Calculations on orthorhombic NbLaO₄ (Cmmm, orthorhombic) with r2SCAN meta-GGA yield a me* of 0.77 m₀.
Calculations on rhombohedral CdIr₄ (R-3m, rhombohedral) with PET-OMat-S (machine-learned potential) yield a V/N of 15.4 Å³/atom.
Calculations on trigonal Sn₃PtS₇Se (P3m1, trigonal) with r²SCAN+rVV10 yield a formation energy per atom of -0.53 eV atom⁻¹.
With HSE06@PBE, we obtain for 4H-ZnS ((0001) in-plane biaxial strain of +1%) a calculated E_gap of 3.52 eV. Experiment gives unstrained ZnS (4H, P63mc) a band gap of 3.85 eV.
Calculations on tetragonal Zr₂TiHfO₈ (I-42m, tetragonal) ((110) in-plane biaxial strain of +1.5%) with DFT (PBE) yield a strain energy Es of 1.827 meV/atom and a mean in-plane stress σ∥ (positive = tensile) of 1.939 GPa.
With DFT (PBEsol), we obtain for tetragonal NiLa₂SiO₆ (P4/mmm, tetragonal) (under an applied pressure of 6 GPa) a magnetization M of 0.05 μB/atom.
Calculations on InVTe4 (P-6m2) (spins ferromagnetic) with DFT-LDA yield a calculated E_gap of 0.00 eV.
Calculations on GeSi2N4 (R3m) (-1.5% uniaxial strain along [0001]) with DFT (PBE) yield a strain energy Es of 4.021 meV/atom and a uniaxial normal stress (compression negative) of -9.586 GPa.
Calculations on W2MoReTe8 (Pmm2) with r²SCAN+rVV10 yield a V/N of 25.8 Å³/atom.
With DFT-LDA, we obtain for orthorhombic Ru₂PbBaO₆ (Imm2, orthorhombic) a formation energy per atom of -1.68 eV atom⁻¹.
Calculations on HfSnO4 (Pnc2) with DFT (PBEsol) yield a V/N of 12.0 Å³/atom.
With DFT (PBEsol), we obtain for tetragonal Pb₂VSr (I4/mmm, tetragonal) a calculated E_gap of 0.00 eV.
Calculations on monoclinic ZnSiO₃ (C2/m, monoclinic) (+2% strain applied along the [010] axis) with DFT (PBE) yield a calculated E_gap of 2.70 eV.
Calculations on Ti3WCo8 (R3m) with DFT (PBEsol) yield a V/N of 11.7 Å³/atom.
With PBE+D3, we obtain for Sn4SSe5Te2 (P3m1) (+2% biaxial strain in the (0001) plane) a V/N of 28.0 Å³/atom.
With DFT (PBE), we obtain for cubic WO₃ ((110) in-plane biaxial strain of -2%) a calculated minimum direct band gap of 1.506 eV. When unstrained WO3 (P21/c) is measured, the smallest direct gap is 3.5 eV (direct optical gap, photoelectrochemical).
Calculations on trigonal ScInNP (P3m1, trigonal) ((0001) in-plane biaxial strain of +0.75%) with DFT (PBE) yield a V/N of 20.0 Å³/atom.
With PET-MAD-S 1.6 (machine-learned potential), we obtain for hexagonal ordered TaSe₀.₅S₀.₅ (P-6m2, hexagonal) a formation energy per atom of -0.55 eV atom⁻¹.
Calculations on tetragonal Ag₂K₂SeTe (P4mm, tetragonal) with PBE+D3 yield a bulk modulus B of 25 GPa.
With DFT-LDA, we obtain for trigonal VWSeTe₃ (P3m1, trigonal) a magnetization M of 0.12 μB/atom.
With PET-OMAD-S (machine-learned potential), we obtain for Nb5C2N3 (Immm) (-2.4% biaxial strain in the (001) plane) a V/N of 10.5 Å³/atom.
Calculations on orthorhombic Nb₂TaC₃ (Immm, orthorhombic) with PET-MAD-S 1.6 (machine-learned potential) yield a bulk modulus B of 230 GPa.
Calculations on orthorhombic ordered W₀.₅Mo₀.₅O₃ (Cmm2, orthorhombic) (+1% strain applied along the [100] axis) with MACE-MPA-0 (machine-learned potential) yield a strain energy Es of 0.466 meV/atom and a uniaxial normal stress (compression negative) of 1.032 GPa.
Calculations on W2ReS6O3 (Cmmm) with r2SCAN meta-GGA yield a DOS within ~0.4 eV of EF of 0.327 states/eV per atom.
Calculations on ZrTiN2 (R-3m) (+3% biaxial strain in the (0001) plane) with DFT (PBEsol) yield an out-of-plane strain ε⊥ for the (0001) orientation of -2.398 %.
With PET-OMAD-S (machine-learned potential), we obtain for AgGaSSe (C2) (I212121 order) a V/N of 22.5 Å³/atom.
With DFT (PBEsol), we obtain for wurtzite GaP (P63mc) a calculated E_gap of 1.29 eV. Experiment gives GaP (wurtzite, P63mc) a band gap of 2.13 eV (nanostructure, 4 K).
Calculations on tetragonal AsF₅ (I4/m, tetragonal) with HSE06@PBE yield a calculated E_gap of 6.05 eV.
With DFT (PBE), we obtain for rhombohedral AgCo₃Nb₂ (R-3m, rhombohedral) (-1% strain applied along the [1-100] axis) a V/N of 14.2 Å³/atom.
Calculations on tetragonal CuAl (P4/mmm, tetragonal) ((110) in-plane biaxial strain of +1%) with DFT (PBEsol) yield a DOS within ~0.2 eV of EF of 0.316 states/eV per atom, a Fermi velocity averaged over the Fermi surface of 9.870 10⁵ m/s, a strain energy Es of 2.281 meV/atom and a mean in-plane stress σ∥ (positive = tensile) of 2.536 GPa.
With r²SCAN+SOC, we obtain for cubic In₃Au (Pm-3n, cubic) a V/N of 23.5 Å³/atom.
With DFT (PBEsol), we obtain for rhombohedral GeTe ((11-20) in-plane biaxial strain of -0.5%) a minimum optical phonon frequency ω_min at the Γ point (imaginary modes negative) of 73.71 cm-1.